Simulation summary

r²SCAN predicts that CaPd3 in Pm-3m has a density of 8.74 g/cm³, a cohesive energy of 4.12 eV/atom and a states at Fermi level of 0.724 per eV per atom.
r²SCAN predicts that LuAl2Si2 in P-3m1 has an energy of formation of -0.35 eV/atom.
r2SCAN+rVV10 predicts that NH₄InBr₂ in Pmm2, #25 has a density of 3.84 g/cm³ and a cohesive energy of 3.09 eV/atom.
optB86b-vdW predicts that NbON in Pca21 has a volume of 10.4 Å³/atom. In the lab, NbON (P21/c) shows a volume of 10.65 Å³/atom (diffraction).
r2SCAN with spin-orbit coupling gives cubic SnCsCl₃ a spin splitting at the valence edge in r2SCAN of 0.000 meV, a Rashba coefficient of the valence edge in r2SCAN of 0.00 eV Å, a split-off energy of the conduction edge in r2SCAN of 0.505 eV, a spin splitting at the conduction edge in r2SCAN of 0.000 meV and a Rashba coefficient of the conduction edge in r2SCAN of 0.00 eV Å.
r2SCAN+rVV10 gives LaPS₄ in I4₁/acd, #142 a net moment of 0.00 μB/atom.
r²SCAN predicts that Rh₂MnH in I-4m2, #119 has a spin polarisation of the current of 0.0 %, a lowest plasma frequency of any direction of 3.36 eV, a highest plasma frequency of any direction of 3.91 eV, a resistivity times mean free path of 12.3 10⁻¹⁶ Ω m², a resistivity times mean free path, along the best axis of 11.3 10⁻¹⁶ Ω m² and a resistivity times mean free path, along the worst axis of 15.0 10⁻¹⁶ Ω m².
r²SCAN gives AuNaF₄ in P4/mcc, #124 an energy of formation of -1.85 eV/atom.
r²SCAN predicts that Al₄NiYGe₂ in R-3m, #166 has a volume of 18.4 Å³/atom.
DD-r2SCANH with spin-orbit coupling predicts that BiGaCs₂H₂ in Imm2, #44 has an excess of the least direct gap over the band gap by DD-r2SCANH of 0.05 eV.
r²SCAN predicts that SrLa4Ti4O15 in P3c1 has a bulk modulus of 163 GPa.
rev-vdW-DF2 predicts that CICl₃ in R3m, #160 has a net moment of 0.00 μB/atom.